Computed values

Ga5Ge3Te4 (Pmn21) / r2SCAN+rVV10 / cell volume per atom 27.4 Å³ per atom
CaLaGe3 (#63) / DFT-r2SCAN / cell volume per atom 24.3 Å³ per atom
Ba4Ir3Ga (#164) / DFT-r2SCAN / cell volume per atom 30.6 Å³ per atom
PrNi2Sb2 (#129) / DFT-r2SCAN / cell volume per atom 19.9 Å³ per atom
SmRu2 (Fd-3m) / DFT-r2SCAN / cell volume per atom 18.1 Å³ per atom; vs lab value: volume = 18.15 Å³/atom (diffraction)
Li2SnS3 (Cc) / r2SCAN+rVV10 / cell volume per atom 21.8 Å³ per atom; vs lab value: Li2SnS3 (C2/c): volume = 18.06 Å³/atom (296 K, diffraction)
RbYZnTe3 (#160) / r2SCAN+rVV10 / cell volume per atom 34.0 Å³ per atom
Na3VO4 (P-43n) / DFT-r2SCAN / cell volume per atom 13.8 Å³ per atom
TiNbPt8 (#38) / DFT-r2SCAN / cell volume per atom 15.4 Å³ per atom
thorium oxysulfide (ThOS) (#129) / r2SCAN+D4 / cell volume per atom 17.7 Å³ per atom; vs lab value: volume = 17.66 Å³/atom (diffraction)
CaCuC (C2/m), no spin / r2SCAN+rVV10 / cell volume per atom 15.9 Å³ per atom
TmCu2ScS4 (#10) / DFT-r2SCAN / cell volume per atom 18.8 Å³ per atom
Ba2PdPt2 (#64) / DFT-r2SCAN / cell volume per atom 25.2 Å³ per atom
CsYZn2Se4 (#12) / r2SCAN+rVV10 / cell volume per atom 29.6 Å³ per atom
Nd2Ru2SnC (Immm) / DFT-r2SCAN / cell volume per atom 21.4 Å³ per atom
BaMgH4 (#63) / DFT-r2SCAN / cell volume per atom 13.5 Å³ per atom
Na7Lu8AuS16 (#3) / DFT-r2SCAN / cell volume per atom 22.0 Å³ per atom
orthorhombic platinum monogermanide / DFT-r2SCAN / cell volume per atom 16.4 Å³ per atom; vs lab value: volume = 16.14 Å³/atom (diffraction)
ThTeF2 (Pmc21) / r2SCAN+D4 / cell volume per atom 23.1 Å³ per atom
SrAl2 (#129) / DFT-r2SCAN / cell volume per atom 26.3 Å³ per atom
SrSI (P21/c) / rev-vdW-DF2 / cell volume per atom 30.6 Å³ per atom
LiYPtPb (F-43m) / DFT-r2SCAN / cell volume per atom 19.6 Å³ per atom
SnAs2O7 (#15) / r2SCAN+rVV10 / cell volume per atom 14.5 Å³ per atom
In2TeO6 (P321) / r2SCAN+rVV10 / cell volume per atom 12.3 Å³ per atom
Pb3AuS4 (#139) / r2SCAN+rVV10 / cell volume per atom 25.2 Å³ per atom
Cs2NaErCl6 (#225) / r2SCAN+rVV10 / cell volume per atom 29.6 Å³ per atom
LiIrSe2 (#156) / DFT-r2SCAN / cell volume per atom 20.0 Å³ per atom
CsBaI3 (Cmcm) / r2SCAN+rVV10 / cell volume per atom 50.6 Å³ per atom
LaRh3Si (#221) / DFT-PBE / cell volume per atom 18.6 Å³ per atom
CsSiBr3 (P21/m) / r2SCAN+rVV10 / cell volume per atom 36.2 Å³ per atom
BaAsSe3 (#14) / r2SCAN+rVV10 / cell volume per atom 28.8 Å³ per atom
EuPdCu4 (#187) / DFT-r2SCAN / cell volume per atom 15.8 Å³ per atom